Simulation summary

Compound  Symmetry  System  Functional  Result  measured
IrPt3Sn8  Pm-3m, No. 221  -  MACE-MPA-0 (machine-learned potential)  cell volume per atom 23.0 Å3/atom  -
CdSeSn2Te2  C2, No. 5  -  hybrid DFT (HSE06)  calculated energy band gap 0.00 eV  -
W5Ru3  Pm  on the lattice of W5Mo3  hybrid DFT (HSE06)  mean density of states in a window of roughly ±0.2 eV centred on EF 0.591 states/eV per atom  -
C2NbW  Pmm2, No. 25  -  DFT (LDA)  cell volume per atom 10.7 Å3/atom  -
hexagonal delafossite CuO2Y  -  -  hybrid DFT (HSE06)  a-axis lattice constant 3.522 Å; c-axis lattice parameter 11.41 Å; volumetric mass density 4.997 g/cm^3; mean NN distance 1.938 Å; mean nearest-neighbour (NN) distance of yttrium for a coordination number of 6 2.278 Å  a = 3.522, c = 11.42 Å (powder)
AsPRb2Zn2  P-6m2, No. 187  -  M06-SX  calculated energy band gap 1.02 eV  -
Cl4Cs2F2Ge  I4/mmm, No. 139  -  DFT (r2SCAN)  cell volume per atom 28.4 Å3/atom  -
CsF6Os  R-3m, No. 166  +2.4% shear strain between [1-100] and [11-20]  HSE12s  calculated energy band gap 4.33 eV  -